Simulation summary

| crystal | space group | case | lab value | method | remark | volume [Å³/atom] |
|---|---|---|---|---|---|---|
| Y2GeSi2 | Immm | - | - | r2SCAN+D3(BJ)-ATM | - | 20 |
| FeNb2 | I4/mcm | - | - | OFR2 | - | 15 |
| Mn3PdC | Pm-3m | - | - | N12 | not the ground state | 11 |
| monoclinic Ga2S3 | Cc | -1% uniaxial strain parallel to [010] | unstrained Ga2S3 (Cc): volume = 21.34 Å³/atom (294 K, diffraction) | DFT (PBEsol) | - | 21 |
| Pd2LaBaP2 | P-3m1 | - | - | DFT (PBEsol) | - | 22 |
| RhLa2Ge | Amm2 | - | - | DFT (PBEsol) | - | 24 |
| SnMoO4 | P213 | - | - | PET-OMAD-S (machine-learned potential) | - | 16 |
| PtHfSe3Te | P3m1 | - | - | DFT-LDA | - | 23 |
| Al5PAs4 | I-4m2 | - | - | GFN1-xTB (tight binding) | - | 22 |
| Fe6Al3VSi2 | Cmmm | +1.6% uniaxial strain along [001] | - | r2SCAN meta-GGA | - | 11 |
| SnGe | F-43m | - | - | PET-OMAD-S (machine-learned potential) | - | 29 |
| Rh10NiPt | I4/mmm | - | - | DFT (PBEsol) | - | 13 |
| AuPdSn | P4/nmm | - | - | PET-OMAD-S (machine-learned potential) | - | 18 |
| Ti2Si3C5 | P3m1 | - | - | r2SCAN meta-GGA | - | 11 |
| Cs2NaTlF6 | Fm-3m | - | - | HSE06 hybrid DFT | - | 19 |
| Mn6Co3MgO16 | P3m1 | - | - | r2SCAN0 | not the ground state | 10 |
| IrBa | P63/mmc | - | - | r2SCAN meta-GGA | - | 30 |
| Ag2ScNaCl6 | R3 | -0.75% isotropic strain within the (0001) plane | - | r2SCAN meta-GGA | - | 24 |
| SiSe2 | I-42d | - | SiSe2 (Ibam): volume = 28.25 Å³/atom (diffraction) | OFR2 | - | 26 |
| ZrHfNbN3 | P3m1 | -0.75% biaxial strain in the (0001) plane | - | DFT (PBEsol) | - | 11 |
| CoFe2 | Cmmm | - | - | r2SCAN meta-GGA | - | 11 |
| Au2Pd3Hf | Cmmm | - | - | DFT (PBEsol) | - | 16 |
| Y2NiZnC | P4/mmm | - | - | optB86b-vdW | - | 18 |
| AlGa3NAs3 | Pm | - | - | DFT (PBEsol) | - | 19 |